| Compound | Symmetry | System | measured | Method | Remark | Formation enthalpy [eV per atom] |
|---|---|---|---|---|---|---|
| GeBiSb<sub>3</sub>S<sub>7</sub> | P3m1, trigonal | - | - | LDA | - | -0.37 |
| Sb<sub>2</sub>Os<sub>2</sub>O<sub>7</sub> | Fd-3m, cubic | - | - | r²SCAN | - | -1.09 |
| PbCa<sub>2</sub>P<sub>2</sub> | P-4m2, tetragonal | - | - | PBE | - | -0.69 |
| Pt<sub>3</sub>Ta<sub>3</sub>Ge<sub>2</sub>Si | P-6, hexagonal | - | - | r²SCAN | doubtful: it includes the strain energy of another functional's geometry | -0.50 |
| NiCoFeHf | Pmm2, orthorhombic | - | - | WC | doubtful: it includes the strain energy of another functional's geometry | -0.16 |
| Li2Ga2SSe3 | P3m1 | - | - | PET-OMAD-S (machine-learned potential) | doubtful: it includes the strain energy of another functional's geometry | -0.59 |
| PbK<sub>2</sub>BrF<sub>6</sub> | Fm-3m, cubic | - | - | PBEsol | - | -1.93 |
| AlAuMn<sub>2</sub> | P4/mmm, tetragonal | - | - | LDA | - | 0.04 |
| Sb<sub>2</sub>Se<sub>2</sub>Te | - | free-standing 2D crystal | - | PBE | doubtful: it includes the strain energy of another functional's geometry | -0.21 |
| ordered W<sub>0.5</sub>Mo<sub>0.5</sub> | Cmmm, orthorhombic | - | - | LDA | doubtful: it includes the strain energy of another functional's geometry | 0.00 |
| LiTaO3 | P4/mbm | - | LiTaO3 (rhombohedral, R3c): formation enthalpy = -1416 kJ/mol (powder, 298 K, oxide melt solution calorimetry with thermochemical cycle) | r²SCAN | - | -2.87 |
| Al<sub>2</sub>GaSc<sub>2</sub>N<sub>5</sub> | R-3m, rhombohedral | - | - | PET-MAD-S 1.6+D3(BJ) (machine-learned potential) | - | -1.55 |
| Al<sub>2</sub>Y<sub>5</sub>N<sub>7</sub> | R-3m, rhombohedral | - | - | RPBE | doubtful: it includes the strain energy of another functional's geometry | -1.42 |
| TaCu | P-6m2 | - | - | PBEsol | - | 0.26 |
| Ti<sub>3</sub>NbSi<sub>3</sub>Ge | Pm, monoclinic | - | - | LAK | doubtful: it includes the strain energy of another functional's geometry | -0.35 |
| MoNBr | P-6m2 | - | - | rVV10 | - | 0.11 |
| Pd3Ni3In2Sb2 | Pmm2 | - | - | LAK | doubtful: it includes the strain energy of another functional's geometry | -0.10 |
| PtCs<sub>2</sub>Cl<sub>3</sub>F<sub>3</sub> | Fmm2, orthorhombic | - | - | PBEsol | - | -1.75 |
| W2SSe3 | P-3m1 | - | - | PBE | doubtful: it includes the strain energy of another functional's geometry | -0.59 |
| Mn<sub>5</sub>Rb<sub>2</sub>Sb<sub>4</sub> | Cmcm, orthorhombic | - | - | PBE | - | -0.03 |
| ZnHg<sub>2</sub>S<sub>2</sub>Se | I-4m2, tetragonal | - | - | PBE+D3(BJ) | - | -0.41 |
| cubic Co<sub>3</sub>O<sub>4</sub> | - | - | formation enthalpy = -891 kJ/mol | LDA | doubtful: it includes the strain energy of another functional's geometry | -1.31 |
| Pd<sub>3</sub>Pt<sub>2</sub>Ge<sub>2</sub>Si<sub>3</sub> | P3m1, trigonal | - | - | MS2 | doubtful: it includes the strain energy of another functional's geometry | -0.11 |
| ordered Zr<sub>0.25</sub>Ti<sub>0.75</sub>Si | Pmmm, orthorhombic | - | - | PBE | - | -0.52 |